Calculated properties

Q: What does DFT-r2SCAN give for the MnAlSi (001) surface (I4mm) (non-spin-polarized) (remark: may be polar)?
A: The surface formation energy is 2.20 J/m².

Q: What does DD-RSH-CAM with spin-orbit coupling give for Cs2CaMgCl6 (Fm-3m)?
A: The calculated bandgap is 8.82 eV.

Task: estimate the B3LYP result for Sn12Ge11SeO48 (P2/m).
Answer: net magnetization 0.00 μB/atom

Task: estimate the r²SCAN+rVV10 result for the Ba2BiInSeS4 (131) surface (Cmc2_1).
Answer: surface formation energy 0.72 J/m²

Q: What does DFT-r2SCAN give for BaAg2SiSe3S (Cm)?
A: The net magnetization is 0.00 μB/atom.

Task: estimate the DFT-r2SCAN result for GaTe (gallium telluride) (P-3m1).
Answer: volume 32.0 Å^3/atom
As measured, GaTe (C2/m) has a volume of 29.94 Å³/atom (diffraction).

Q: What does DFT-r2SCAN give for the (11-20) surface of Ca7SnTe8F48 (R3m) (remark: perhaps lowered by a distortion)?
A: The surface formation energy is 0.30 J/m².

Task: estimate the DFT-r2SCAN result for RbTeOF5 (P1).
Answer: volumetric mass density 4.11 g cm⁻³, formation energy with respect to competing phases 1 meV atom⁻¹ and crystal binding energy relative to isolated atoms 3.54 eV atom⁻¹

Q: What does DFT-r2SCAN give for YOs (Pm-3m)?
A: The heat of formation is -0.01 eV atom⁻¹.

Q: What does r²SCAN+rVV10 give for K2WO3 (Immm)?
A: The volumetric mass density is 5.50 g cm⁻³, the formation energy with respect to competing phases is 181 meV atom⁻¹, the crystal binding energy relative to isolated atoms is 5.07 eV atom⁻¹ and the DOS at EF is 0.15 per eV per atom.

Task: estimate the DFT-r2SCAN result for LiMg2AlTeSe2S (R-3m).
Answer: volume 22.9 Å^3/atom

Task: estimate the r²SCAN+rVV10 result for Cs3NaCd4Te6 (C2).
Answer: net magnetization 0.00 μB/atom

Q: What does DFT-r2SCAN give for Ni2AuHg2ZnGa (I4mm)?
A: The net magnetization is 0.00 μB/atom.

Q: What does DFT-r2SCAN give for Re3C2 (P-6m2)?
A: The volumetric mass density is 17.76 g cm⁻³, the crystal binding energy relative to isolated atoms is 7.56 eV atom⁻¹ and the DOS at EF is 0.243 per eV per atom.

Q: What does DD-r²SCANH with spin-orbit coupling give for Ag2BeSiTe4 (I-4)?
A: The calculated bandgap is 1.63 eV.

Q: What does r²SCAN+rVV10 give for MoB2O6 (P2_1)?
A: The net magnetization is 0.00 μB/atom.

Q: What does vdW-DF-cx give for Hg2Cd (R3m)?
A: The volume is 22.9 Å^3/atom.

Q: What does DFT-r2SCAN give for the (100) surface of LaAl3Te6 (I422)?
A: The ionization potential (IP) is 5.43 eV.

Task: estimate the DFT-r2SCAN result for KCoO (I4/mmm).
Answer: volumetric mass density 3.21 g cm⁻³, formation energy with respect to competing phases 121 meV atom⁻¹ and crystal binding energy relative to isolated atoms 3.83 eV atom⁻¹

Q: What does DFT-r2SCAN give for the TiSi2O6 (110) surface (C2/m)?
A: The ionization potential (IP) is 7.99 eV.

Task: estimate the DFT-r2SCAN result for BeGa2Si2O8 (I4_1/acd).
Answer: B0 211 GPa

Task: estimate the DFT-r2SCAN result for SrZn4 (I4/mmm) (elements: metals).
Answer: lowest formation energy of an AB + BA antisite defect pair 2.72 eV

Task: estimate the r²SCAN+rVV10 result for roquesite (copper indium sulfide).
Answer: heat of formation -0.64 eV atom⁻¹
In experiments on CuInS2 (I-42d), the formation enthalpy is -221.7 kJ/mol.

Task: estimate the DFT-r2SCAN result for Nb4O9(O2) (P1).
Answer: elastic shear modulus 55 GPa and Young's modulus (Y) 143 GPa

Q: What does DFT-r2SCAN give for Co2NiGe3 (C2/m)?
A: The heat of formation is -0.12 eV atom⁻¹.

Q: What does r²SCAN+U+rVV10 give for WSiO5 (P4/n)?
A: The B0 is 64 GPa.

Task: estimate the DD-r²SCANH with spin-orbit coupling result for Be3TeSe2 (Imm2).
Answer: energy by which the lowest direct gap exceeds the band gap with the DD-r2SCANH functional 0.16 eV

Task: estimate the DFT-HSE06 result for As2O5 (arsenic(V) oxide) (C2/c).
Answer: calculated bandgap 3.86 eV

Task: estimate the DFT-r2SCAN result for La3BiO4Se3 (Amm2).
Answer: volume 20.8 Å^3/atom

Q: What does DFT-HSE06 give for CsCl-type iron monosilicide?
A: The calculated bandgap is 0.00 eV.
Experiment gives FeSi (ε, B20, P213) a band gap of 0.06 eV.

Q: What does DFT-r2SCAN give for CaSiF6 (calcium fluorosilicate) (R-3)?
A: The volume is 13.5 Å^3/atom.

Task: estimate the DFT-r2SCAN result for Y2ScTiGe2 (Pccm).
Answer: maximum on-site magnetic moment 1.05 Bohr magnetons, saturation magnetic polarisation Js 0.04 T, spin polarization ratio at the Fermi energy (absolute value) 28 % and energy gain of the FM state over the most stable alternative spin configuration -15 meV per magnetic atom